{"formula": "MnPd2Al4", "sg": "R-3m, no. 166", "case": "alternating spin-up and spin-down (0001) planes", "xc": "HISS", "calculated band gap [eV]": 0.00}
{"formula": "SnIBr2", "sg": "C2/m", "xc": "GW (G0W0 from r2SCAN)", "calculated band gap [eV]": 4.18}
{"formula": "Sc2NbSbO8", "sg": "Cmmm, no. 65", "xc": "r2SCAN meta-GGA", "calculated band gap [eV]": 1.95}
{"formula": "La3YLu2O9", "sg": "P3m1, no. 156", "case": "+1.5% strain applied along the [0001] axis", "xc": "PBE0", "calculated band gap [eV]": 6.07}
{"formula": "Ge4SPoTe2", "sg": "Fmm2, no. 42", "case": "ε_biax = +0.8% in the (001) plane", "xc": "HSE06 hybrid DFT", "remark": "doubtful: the cell may not be fully relaxed", "calculated band gap [eV]": 0.50}
{"formula": "layered perovskite Sr2MoO4", "sg": "I4/mmm, no. 139", "case": "uniaxially strained by +2% along [001], zero transverse strain", "xc": "PBEsol+DMFT", "calculated band gap [eV]": 0.00, "experiment": "unstrained Sr2MoO4 (I4/mmm): band gap = 0 eV (a metal, no gap)"}
{"formula": "SnSi4C", "sg": "Imm2, no. 44", "case": "ε_biax = -1.2% in the (001) plane", "xc": "rSCAN", "calculated band gap [eV]": 0.00}
{"formula": "Ba2TlPCl2", "sg": "P-6m2, no. 187", "case": "ε_biax = +4.5% in the (0001) plane", "xc": "GW (G0W0 from PBE)", "calculated band gap [eV]": 1.17}